Compound  Space group  Case  lab value  Functional  Remark  Theoretical band gap [eV]
MnTiO3-II  -  -  -  PBE0  -  3.91
AlB2As3  P6_3mc, No. 186  -  -  sX-LDA  -  0.51
SiI3At  Pmn21  at 4 GPa  -  r²SCAN+D3(BJ)  -  1.64
Co5Ir3  Pmm2, No. 25  -  -  mTASK  -  0.00
Pt4UB  P6/mmm, No. 191  -  -  HSEsol  -  0.00
SnGe3Se2Te2  R3m, No. 160  under uniaxial strain of -0.75% in the [1-100] direction  -  r²SCAN+rVV10  -  0.41
MnFe8Pd3  Pmmm  -  -  HSE06 hybrid DFT  -  0.00
Hg3PI3  Pm, No. 6  -  -  HSE06 hybrid DFT  -  1.56
Mo3S2Te4  P3m1, No. 156  3 GPa  -  sX-LDA  -  0.00
β-CuCNS  R3m, No. 160  (10-10) plane strained biaxially by -1%  unstrained CuCNS (beta, hexagonal (rhombohedral), R3m): band gap = 3.6 eV (powder, UV-visible absorption)  HSE06 hybrid DFT  -  3.48
AgPd3Sc2  P4mm, No. 99  (001) plane strained biaxially by +1%  -  HLE17  -  0.00
ordered WSe0.25Te1.75  Pm, No. 6  under uniaxial strain of +1.6% in the [100] direction  -  HSE06@PBE  -  1.12
Zn3NiTi8  P4/mmm, No. 123  -  -  HSE06 hybrid DFT  -  0.00
Sc4N2Te3  Pnma, No. 62  under uniaxial strain of -3% in the [100] direction  -  DFT-LDA  -  0.90
AgScSe2  C2/m, No. 12  -  -  DFT (PBEsol)  -  0.96
MnCuSrGe2  C2, No. 5  -  -  HSE06 hybrid DFT  not the ground state  0.00
C2H6N4Se2  P2_1/c, No. 14  (001) plane strained biaxially by +0.5%  -  DD-RSH-CAM  -  3.04
WV3Si2C6  P3m1, No. 156  P3m1-ordered, unlike-pair fraction 33%  -  r2SCAN meta-GGA  -  0.00
InNaCs2ClF5  I4mm, No. 107  -  -  HSE06 hybrid DFT  -  5.99
AlCuAgNi  Pmmm, No. 47  (001) plane strained biaxially by +3%  -  HSE12s  -  0.00
Cs3NaSe4  Immm  -  -  r2SCAN meta-GGA  -  0.88
ZnTl2F4  I4/mmm, No. 139  -  -  HSE06 hybrid DFT  -  4.91
In4Mn4Nb3Ta5  I4mm, No. 107  7.5 GPa  -  DFT (PBEsol)  -  0.00
ordered InP0.5Sb0.5  P-4m2, No. 115  -  -  optB88-vdW  -  0.00